Calculated properties

C7H7ClO4 (P-1, triclinic) by HSE06+D3(BJ) -> mean atomic volume 10.4 Å³/atom; vs measured: volume = 10.36 Å³/atom (120 K, diffraction)
hafnium nickel silicide (Hf2Ni3Si4) (P-3m1, trigonal) by LDA (remark: doubtful: it includes the strain energy of another functional's geometry) -> formation enthalpy -0.47 eV atom⁻¹
intermetallic AgRu (Pm-3m, cubic) by MS2 -> electronic density of states near the Fermi level (within about 0.2 eV) 1.436 states/eV per atom, average v_F 3.734 10⁵ m/s, E − E(P4/mmm) 256.3 meV per atom
ytterbium iodide (YbI2) (Pnnm, orthorhombic), +5.4% shear strain between [001] and [100] by HSE06 (remark: doubtful: two programs disagree under PBEsol; 4f levels left out) -> calculated band gap E_g 4.63 eV
zirconium telluride (Zr7Te) (Fm-3m, cubic) by MACE-MPA-0 (machine-learned potential) -> lowest optical phonon frequency at Γ (imaginary shown as negative) 46.76 1/cm
intermetallic CaTiIrAl (P4/nmm, tetragonal) by TASK (remark: doubtful) -> electronic density of states near the Fermi level (within about 0.4 eV) 0.288 states/eV per atom
CsSnSb (P63mc) by MACE-MPA-0 (machine-learned potential) (remark: without LO-TO splitting) -> ω_max(Γ) 140 1/cm
B5P2Bi2Sb (R3m, rhombohedral) by r2SCAN+D3(BJ) -> calculated band gap E_g 0.22 eV
intermetallic FeRu4In5 (P4/mmm, tetragonal), at 2.5 GPa by MS-PBEl -> mean atomic volume 16.2 Å³/atom
intermetallic Pt4AuNi5 (P4/mmm, tetragonal) by LDA (remark: doubtful) -> Hill shear modulus 93.19 GPa, Hill Young's modulus E_H 248.6 GPa, c11 406.9 GPa, c12 178.1 GPa, c13 204.8 GPa, c33 282.1 GPa
intermetallic Au3Ag (I4/mmm, tetragonal) by LDA -> calculated band gap E_g 0.00 eV
barium tantalum titanium oxide (Ba2TaTiO6) (P4/mmm, tetragonal) by r2SCAN -> c33 310.6 GPa, c44 108.9 GPa, Hill-averaged Poisson ratio 0.243, longitudinal wave velocity of the polycrystalline aggregate 6.642 km/s, polycrystalline transverse sound velocity 3.868 km/s, θ_D from elastic constants 539.2 K